Calculated properties

| Formula | Space group | System | Theory | Volume [Å³/atom] | lab value |
|---|---|---|---|---|---|
| calcium copper silicide CaCu2Si2 | I4/mmm, tetragonal | - | DFT (PBEsol) | 15.8 | volume = 16.32 Å³/atom (diffraction) |
| B1 calcium sulphide | - | +2% uniaxial strain parallel to [001] | DFT (PBEsol) | 22.6 | unstrained CaS (Fm-3m): volume = 23.03 Å³/atom (diffraction) |
| MAX-phase Ti2CGe | - | external pressure of 3 GPa | MACE-MPA-0 (machine-learned potential) | 13.1 | - |
| Nb2CN | P4/mmm | - | DFT (PBE) | 11.0 | - |
| PtCu3 | Pm-3m | +2.4% uniaxial strain along [001] | RPBE | 13.5 | - |
| B2NAs | P-4m2, tetragonal | biaxially strained by +1% in the (100) plane | DFT (PBE) | 9.8 | - |
| calcium palladium phosphide CaPd2P2 | I4/mmm, tetragonal | - | DFT (PBE) | 16.9 | - |
| PtCu2 | I4/mmm | - | DFT (PBEsol) | 12.6 | - |